Computed values

tetragonal Cr2SeTe [No. 99], +0.8% [100] uniaxial strain by DFT (LDA) -> total magnetic moment per atom 0.15 μB per atom
rhombohedral MnTl3F6 [No. 148] by DFT-r2SCAN -> total magnetic moment per atom 0.40 μB per atom
cubic Sn4Co4Ba3 [No. 217] by DFT-PBE -> total magnetic moment per atom 0.00 μB per atom
Ge2MnSe4, sheet by DFT (LDA) -> total magnetic moment per atom 0.38 μB per atom
tetragonal CuCoLa2Sb4 [No. 115] by WC -> total magnetic moment per atom 0.13 μB per atom
Fe3Ni2 [I4/mmm] by DFT-PBE -> total magnetic moment per atom 1.88 μB per atom [lab value: Fe0.6Ni0.4 (alloy, Fm-3m): saturation moment per atom = 1.8 μB (experimental value quoted from Swartzendruber et al.)]
cubic CrBaO3 by MS2 (remark: not the ground state) -> total magnetic moment per atom 0.40 μB per atom
rhombohedral DyLiS2 [No. 166] by DFT-PBE -> total magnetic moment per atom 1.25 μB per atom